Task: estimate the optB86b-vdW result for ferberite (FeWO4) [P2/c].
Answer: a-axis length 4.670 Å, unit cell dimension b 5.686 Å, lattice constant c 4.949 Å and lattice parameter β 89.28 degrees
When FeWO4 (P2/c) is measured, a = 4.742, b = 5.722, c = 4.971 Å (synchrotron powder XRD, on the paper's own axes).

Q: What does rev-vdW-DF2 give for YAu$_{3}$ [Pmmn, No. 59]?
A: The a-axis length is 5.013 Å, the unit cell dimension b is 6.155 Å and the lattice constant c is 5.119 Å.